Task: estimate the r²SCAN result for a (100)-oriented Zn2GaPN4 surface (I-4) (11.1 Å slab).
Answer: electron affinity 5.25 eV

Experimentally, CdI2 (P3m1) has a volume of 35.47 Å³/atom (diffraction).
Task: estimate the rVV10 result for CdI2 (C2/m) (remark: doubtful: it relaxed to a cell whose proportions differ from the given one's by over 8%).
Answer: volume 36.6 Å³/atom

Task: estimate the GGA-PBEsol result for NbAu4 (I4/mmm).
Answer: density of states within about 0.2 eV of the Fermi level 0.501 states/eV per atom, shear modulus (Hill average) 37.61 GPa, Young's modulus (Hill average) 105.5 GPa, elastic constant C11 223.1 GPa, elastic constant C12 141.7 GPa and elastic constant C13 171.8 GPa

Task: estimate the HSE result for a (100)-oriented Cu5In surface (Cmmm) (3.8 Å slab) (remark: doubtful: it includes the strain energy of another functional's geometry).
Answer: surface energy 1.16 J/m2

Task: estimate the WC result for a neutral V_Fe center in FeCoP4 (P2/m) (simulation box of 24 atoms).
Answer: density of states within about 0.4 eV of the Fermi level 0.274 states/eV per atom, spin polarisation near the Fermi level 2.13 %, net spin moment of the cell 0.388 μB and largest spin moment on one atom 0.144 μB

Task: estimate the r²SCAN result for a neutral V_Bi center in AuBiO2 (C2/m) (supercell size: 32 atoms, reference: pure elements).
Answer: defect formation energy 4.42 eV

Q: What does HLE16 give for a (110)-oriented Hf2Pt2AlSb surface (I-42d) (4.4 Å slab)?
A: The work function is 4.37 eV.

Q: What does vdW-DF2 give for a (10-11)-oriented CaZn2P2 surface (P-3m1) (9.2 Å slab)?
A: The theoretical smallest direct gap is 1.121 eV.

Task: estimate the optB88-vdW result for a (110)-oriented RuPdP surface (F-43m) (3.9 Å slab).
Answer: work function 4.98 eV

Q: What does r²SCAN give for a (110)-oriented RbCdGeAs2 surface (P-1) (12.5 Å slab)?
A: The electron affinity is 2.55 eV.

Q: What does GGA-PBEsol give for Ag2ZnSiO4 (I-4) (remark: doubtful: the gap is so narrow that the bands may be inverted)?
A: The mean electron mass is 0.27 m_e.

Q: What does HISS give for a Pd_Ni center (13-fold site) in Ni8N (Fm-3m) (1-in-32 replacement) (remark: doubtful: the cells may be in different spin or electronic states, so their differences needn't come from the stated change)?
A: The net spin moment of the cell is 20.98 μB and the largest spin moment on one atom is 0.934 μB.

Task: estimate the HISS result for the (110) surface of antifluorite Mg2Ge (Fm-3m) (11.2 Å film) (remark: doubtful: it includes the strain energy of another functional's geometry).
Answer: surface energy 0.88 J/m2

Q: What does LAK give for a (11-20)-oriented Mg2Cd3SSe4 surface (R3m) (8.4 Å slab)?
A: The ionization energy is 6.24 eV.

Q: What does LDA give for an Al_W center (12-fold site) in W (Pm-3n) (1-in-32 replacement)?
A: The density of states within about 0.4 eV of the Fermi level is 0.481 states/eV per atom.

Task: estimate the r²SCAN result for a (10-10)-oriented Zr3Ti3GeSi2 surface (P-62m) (6.1 Å slab).
Answer: mean distance to the nearest neighbour 2.651 Å, distance between the film's outermost nuclei 4.720 Å and shortest distance between two atoms 2.571 Å